We ran DFT-r2SCAN on ordered Ba0.5Sr2.5Au2Zn2As4 (C2/m) and found that its volume is 24.4 Å³ per atom.

We ran DFT-PBEsol on AsO2 (C2/c) and found that its static dielectric constant is 28.7.

When Mo3Si5C8 (P3m1) is calculated with MACE-MPA-0 (machine-learned potential), the shear modulus (Hill average) is 95.20 GPa, the Young's modulus (Hill average) is 241.4 GPa, the elastic constant C11 is 312.2 GPa, the elastic constant C12 is 85.89 GPa, the elastic constant C13 is 107.8 GPa and the elastic constant C33 is 335.3 GPa.

We ran r2SCAN-L on Sr4OSe3 (P4/mmm) and found that its electron effective mass is 0.48 electron masses.

We ran SCAN+rVV10 on Sr2TiRuO6 (Fm-3m) and found that its formation energy is -2.90 eV per atom.

We ran HSE06+D3 on C14H4Br10 (P-1) (at 1 GPa) and found that its volume is 17.0 Å³ per atom. Experiment gives C14H4Br10 (P-1) at ambient pressure a volume of 17.65 Å³/atom (273 K, diffraction).

We ran DFT-PBEsol on Ba2CuO3 (Immm) and found that its volume is 16.6 Å³ per atom.

When BeCu2PbSe4 (Aem2) is calculated with mBEEF (remark: doubtful: it includes the strain energy of another functional's geometry), the formation energy is -0.35 eV per atom.

We ran rev-vdW-DF2 on TaSSe (R3m) and found that its density of states within about 0.2 eV of the Fermi level is 0.783 states/eV per atom and its mean Fermi velocity is 2.640 10⁵ m/s.

We ran BLYP on MnTiF6 (R-3) (remark: doubtful: it includes the strain energy of another functional's geometry) and found that its formation energy is -3.18 eV per atom.

When Sc5Pt4Li (P4/mmm) (-2.4% biaxial strain in the (001) plane, other dimensions held) is calculated with DFT (LDA), the calculated band gap is 0.00 eV.

We ran DFT-r2SCAN on PbZn4S5 (I4/mmm) and found that its density of states within about 0.2 eV of the Fermi level is 0.089 states/eV per atom.

When La2Y4Li5Au (I4/mmm) is calculated with DFT-r2SCAN, the formation energy is -0.08 eV per atom.

We ran DFT (LDA) on B7N3P3As (Imm2) (+2.4% uniaxial strain along [001], other dimensions held) and found that its calculated smallest direct gap is 0.460 eV.

When YRh2GaGe (P4/nmm) is calculated with M11-L, the density of states within about 0.2 eV of the Fermi level is 0.572 states/eV per atom.

We ran r2SCAN-L on Zr2Nb2Ge3 (C2/m) (remark: doubtful: it includes the strain energy of another functional's geometry) and found that its formation energy is -0.42 eV per atom.

When Sn3S3Se2Te (P3m1) (-1.6% biaxial strain in the (0001) plane) is calculated with r2SCAN+D3(BJ), the strain normal to the (0001) plane is 1.250 %.

When K2SiBr6 (I4/m) is calculated with DFT (LDA), the electron effective mass is 0.45 electron masses.

We ran DD-r2SCANH on TeAsBr (P3m1) (on the lattice of TeAsI) and found that its calculated band gap is 1.55 eV.

We ran WC on CuAg3Zn2Si2S8 (P1) (+1% uniaxial strain along [010]) and found that its calculated band gap is 1.39 eV.

When CdMn3Se2Te2 (R3m) is calculated with TASK (remark: not the ground state), the largest spin moment on one atom is 4.600 μB.

When SrHg3Ga (I4mm) is calculated with GAM (remark: doubtful: it relaxed to a cell whose proportions differ from the given one's by over 8%), the density of states within about 0.2 eV of the Fermi level is 0.524 states/eV per atom.

We ran DFT-HSE06 on AuPTe (Cm) (-2.4% uniaxial strain along [010]) and found that its calculated band gap is 0.00 eV.

When In2BiSe (R-3m) is calculated with DFT-r2SCAN, the formation energy is -0.23 eV per atom.